With DFT (PBEsol), we obtain for cristobalite-type BAsO4 a mean atomic volume of 11.6 A^3/atom. Experiment gives BAsO4 (I-4) a volume of 11.26 Å³/atom (diffraction).
With DFT (LDA), we obtain for rock-salt YSe (Fm-3m) a mean atomic volume of 22.5 A^3/atom. In the lab, it shows a volume of 23.19 Å³/atom (diffraction).
Calculations on ordered Al0.25Sc0.25In0.5N (I-4m2) with DFT (PBEsol) yield a mean atomic volume of 11.3 A^3/atom.
With SCAN, we obtain for In4Sb3P (P-43m) a mean atomic volume of 32.2 A^3/atom.